DFT results

SrBiSbO6 (space group P312), P = 5 GPa by HSEsol → computed energy gap 3.3 eV
19H-SiC (space group P3m1) by DFT (PBE) → computed energy gap 2.0 eV [expt.: SiC (4H polytype, P63mc): band gap 3.26 eV]
AlPO4 (space group I-4), biaxial ε∥ = -1%, (001) plane by GW (G0W0 from PBE) → computed energy gap 9.1 eV [expt.: unstrained AlPO4 (phase not stated): optical gap 8.1 eV]
ordered Zr0.5Ti0.5Si0.75Ge0.25 (space group Pm), +0.75% shear deformation between [100] and [001] by DFT (PBEsol) → computed energy gap 0.0 eV